Simulation summary

Within MS1, C2H6Cd (space group P2_1/c, #14) is found to have a computed direct gap E_g,dir of 4.252 eV.

Within optPBE-vdW, B7N5P2 (space group R3m, #160) is found to have an average DOS within approximately ±0.4 eV of the Fermi level of 0.049 states/eV per atom.

Cs2RbNbOF5 (space group I4mm, #107) was studied in r2SCAN meta-GGA, where its enthalpy of formation equals -3.0 eV/atom.

FeIn2S4 (space group I-4, #82) ((110) plane strained biaxially by -1.5%) was studied in vdW-DF2, where its net spin moment equals 0.6 μ_B/atom.

Within r2SCAN meta-GGA, Mo2TaNbAs6 (space group Cm, #8) is found to have a shortest Nb–X distance (X in the first shell) of 2.579 Å and a maximum distance from Nb to its first-shell neighbors of 2.653 Å.

Experimentally, Ni3Fe (Pm-3m) has an ordered moment of 2.97 μB (for Fe, neutron diffraction). L12 Ni3Fe (space group Pm-3m, #221) was studied in GGA-PBEsol, where its average DOS within approximately ±0.2 eV of the Fermi level equals 0.731 states/eV per atom, its mean magnitude of the group velocity on the Fermi surface equals 3.262 10⁵ m/s, its spin polarization near E_F equals -59.26 % and its largest single-site spin moment (m_max) equals 2.832 μ_B.

Experimentally, unstrained CuCNS (3-layer polytype, R3m) has a highest zone-centre phonon of 2173 cm⁻¹ (powder, Raman). Within GGA-PBEsol, beta-CuCNS (space group P6_3mc, #186) (-2.4% uniaxial deformation along [1-100], cell otherwise fixed) (remark: without LO-TO splitting) is found to have a maximum zone-center phonon frequency (no LO-TO splitting) of 2203 cm-1.

C12H4P2Se2 (space group P-1, #2) (under 6 GPa) was studied in HSEsol, where its computed band gap equals 0.7 eV.

In the lab, unstrained NbSe2 (trigonal prismatic polymorph) shows a band gap of 0 eV (a metal, no gap). NbSe2 (space group P6_3/mmc, #194) ((0001) plane strained biaxially by -2%) was studied in r2SCAN+D3(BJ), where its computed band gap equals 0.0 eV.

TiV2Ta3Ge3 (space group Amm2, #38) was studied in GGA-PBEsol, where its net spin moment equals 0.2 μ_B/atom.

CaCdOS (space group P6_3mc, #186) (+0.5% [0001] uniaxial strain) was studied in GGA-PBEsol, where its hole effective mass (harmonic mean over directions) equals 0.496 m₀, its strain energy E_s equals 0.106 meV atom⁻¹ and its axial stress under uniaxial loading (tensile positive) equals 0.391 GPa.

Within DFT-LDA, FePt3 (space group I4/mmm) (+1.5% biaxial strain in the (001) plane, other dimensions held) is found to have an orbital contribution to the magnetic moment of the most magnetic element of 0.102 μ_B, a strain energy E_s of 11.13 meV atom⁻¹ and a direction-averaged in-plane stress σ_ip (positive for tension) of 8.187 GPa.

FeCu2Al4 (space group R-3m) was studied in r2SCAN meta-GGA, where its calculated density equals 5.094 g/cc, its average nearest-neighbour interatomic distance equals 2.444 Å, its lattice parameter a equals 4.080 Å, its lattice parameter c equals 19.74 Å and its closest interatomic contact involving copper equals 2.427 Å.

Within GGA-PBEsol, Co2PtSiGe (space group Amm2, #38) (under 6 GPa) is found to have a V/N of 13 Å^3/atom.

SnZn5S2Se4 (space group C2/m) was studied in r2SCAN meta-GGA (remark: doubtful: the gap is so narrow that the bands may be crossed or inverted), where its computed direct gap E_g,dir equals 0.938 eV.

Within HSE06 hybrid DFT, TiSn3S7Se (space group R3m, #160) (-2% [0001] uniaxial strain) is found to have a V/N of 23 Å^3/atom.